{"formula": "La3Th", "sg": "Pm-3m", "xc": "PBEsol, Reuss's bound at 300 K", "PBEsol Reuss bulk modulus K_R at 300 K [GPa]": 32.9}
{"formula": "MgMnBr6", "sg": "R3", "xc": "r2SCAN+rVV10", "mass density [g cm⁻³]": 4.25, "cohesion energy [eV/atom]": 2.87}
{"formula": "BiSBr (bismuth thiobromide)", "sg": "Pnma", "xc": "HSE06+D3", "calculated E_g (direct) [eV]": 2.84, "mass density [g cm⁻³]": 6.87, "energy relative to competing phases [meV atom⁻¹]": -41, "experiment": "density = 6.83 g/cm³ (298 K, X-ray); BiSBr (Pnma): smallest direct gap = 2.03 eV (film, photothermal deflection spectroscopy)"}
{"formula": "Au3ScCl6", "sg": "R-3", "xc": "r2SCAN+rVV10", "net spin moment [μB per atom]": 0.0}
{"formula": "LaIrSi3", "sg": "I4mm", "xc": "GGA-PBEsol", "phonon-limited resistivity along the most conductive direction at 300 K [μΩ cm]": 24.80, "maximum-to-minimum directional resistivity ratio": 1.01, "resistivity due to phonon scattering at 77 K, calculated with Ziman's formula [μΩ cm]": 2.96, "temperature coefficient of resistivity (TCR) due to electron-phonon scattering at 300 K [% per K]": 0.39, "Drude relaxation time at 300 K [fs]": 12.5, "ħω_p (PBEsol) [eV]": 3.96}
{"formula": "AcAsO4", "sg": "I4_1/a", "xc": "DD-r2SCANH with spin-orbit coupling", "E_g^dir − E_g (DD-r2SCANH) [eV]": 0.00}
{"formula": "LiTl2LaCl6", "sg": "Fm-3m", "xc": "HSE", "calculated bandgap energy [eV]": 5.2}
{"formula": "Na2Bi5", "sg": "P4/mbm", "xc": "r2SCAN+rVV10", "maximum plasma frequency over all directions [eV]": 9.17, "difference between the maximum and minimum plasma frequencies [eV]": 2.92}
{"formula": "LiSn2As2", "sg": "R-3m", "xc": "r²SCAN", "logarithmic average phonon frequency ω_log in r2SCAN [meV]": 6.8, "λ_L (clean limit, r2SCAN) [nm]": 79, "clean-limit coherence length (r2SCAN) [nm]": 158, "relative spread of the superconducting gap Δ_k across the Fermi surface in r2SCAN [%]": 30, "twice the first moment of the Eliashberg function α²F(ω) in r2SCAN [meV²]": 96}
{"formula": "Cu2GeTe3 (copper germanium telluride)", "sg": "Imm2", "xc": "rev-vdW-DF2", "atomic volume [Å^3/atom]": 27}
{"formula": "fluorite-type copper dialuminide", "case": "compare: mixture", "xc": "GGA-PBEsol", "PBEsol band gap [eV]": 0.00, "experiment": "CuAl2 (CuAl2 type, I4/mcm): band gap = 0 eV (a metal, no gap)"}
{"formula": "Li2PtSi", "sg": "F-43m", "xc": "r²SCAN", "flat-surface solar absorptance [%]": 19, "−Re(ε)/Im(ε) at a wavelength of 633 nm": 4.16, "R(633 nm) [%]": 89, "daylight transmittance at a film thickness of 10 nm [%]": 63, "ΔR between polarizations at 633 nm [points]": 0, "middle principal plasma frequency normalised by the highest": 1}
{"formula": "La3As2Te", "sg": "P-3m1", "xc": "r²SCAN", "net spin moment [μB per atom]": 0.0}
{"formula": "KSnN", "sg": "P6_3mc", "xc": "r2SCAN+rVV10", "mass density [g cm⁻³]": 4.72, "energy relative to competing phases [meV atom⁻¹]": 98, "cohesion energy [eV/atom]": 3.24}
{"formula": "Li2MnBr4", "sg": "Cmmm", "xc": "r2SCAN+U+rVV10", "m_h* along the lightest direction [m0]": 0.71, "vertical energy spacing from the valence band edge to the next band below [eV]": 0.28}
{"formula": "K2ZnO2", "sg": "Ibam", "xc": "the Bethe-Salpeter equation (on r2SCAN's bands)", "BSE-calculated electron–hole binding energy of the lowest-lying spin-singlet exciton [eV]": 0.568, "first bright exciton energy above S_1 [meV]": 0.000, "E(first non-dark singlet) − E(S_1) [meV]": 0.000, "total oscillator strength density of the lowest-lying bright exciton [per nm³]": 0.50, "lowest bright exciton oscillator strength for optimally polarised light [per nm³]": 1.5, "singlet–triplet energy gap ΔE_ST [meV]": 184.3}